With r2SCAN+rVV10, we obtain for thallium palladium telluride (Tl2PdTe2) (Pbam) a density of 8.77 g cm⁻³, an E_compound − E_competing phases of 10 meV/atom, a cohesive energy (E_coh) of 3.19 eV per atom and a D(EF) of 0.14 per eV per atom.

Calculations on Ni3TeO6 (Pnnm) with r2SCAN+U yield a volume of 10.8 Å³/atom. Measurements on Ni3TeO6 (R3) find a volume of 10.37 Å³/atom (292 K, diffraction).